Task: estimate the PW91 result for YScAlN3 in P3m1.
Answer: formation energy -1.50 eV per atom

Q: What does PBE give for CaF2-type PtAl2?
A: The formation energy is -0.87 eV per atom.
When it is measured, the formation enthalpy is -252 kJ/mol (quoted from the de Boer and Pretorius compilations).

Task: estimate the PBEsol result for HgZnS2 in P63mc.
Answer: formation energy -0.46 eV per atom

Q: What does PET-OMat-S (machine-learned potential) give for AgCuI2 in I4/mcm?
A: The formation energy is 0.12 eV per atom.